formula; space group; case; method; remark; result; observed
As1 Hf4 P1 Sc2; #12; (2+2) SL; HSE06; -; volume 20.1 Å³ per atom; -
Co1 Ir3 Ni1 Pt1; #7; (2+2) SL; HSE06; -; calculated band gap 0.00 eV; -
SnGe4C; Cm; -; r2SCAN; -; "lattice constant a 12.82 Å; lattice constant b 3.824 Å; lattice constant c 5.494 Å; density 5.725 g/cm³; mean distance to the nearest neighbour 2.208 Å; β of the conventional cell 114.8 °"; -
In2 Nb1 O8 V1; #12; (2+2) SL; MVS; -; electron effective mass 3.88 electron masses; -
Au1 Ni1 Pt8 Ru2; #25; (1+1) SL; r2SCAN; -; "density of states within about 0.4 eV of the Fermi level 1.051 states/eV per atom; spin polarisation near the Fermi level -1.66 %; largest spin moment on one atom 1.600 μB"; -
Cd2 Ge1 N4 Si1; #82; (1+1) SL; HSE06; -; volume 12.4 Å³ per atom; -
titanium monoboride (TiB); #62; -; r2SCAN; -; "density 4.585 g/cm³; mean distance to the nearest neighbour 2.082 Å; lattice constant a 6.112 Å; lattice constant b 3.049 Å; lattice constant c 4.561 Å; mean distance from Ti to its 7 nearest neighbours 2.385 Å"; density = 4.565 g/cm³ (X-ray density), a = 6.14, b = 3.06, c = 4.57 Å (polycrystal, Debye-Scherrer X-ray powder diffraction, on the paper's own axes)
Cd1 Se1 Te2 Zn2; #21; -; optB88-vdW; doubtful: it includes the strain energy of another functional's geometry; formation energy -0.37 eV per atom; -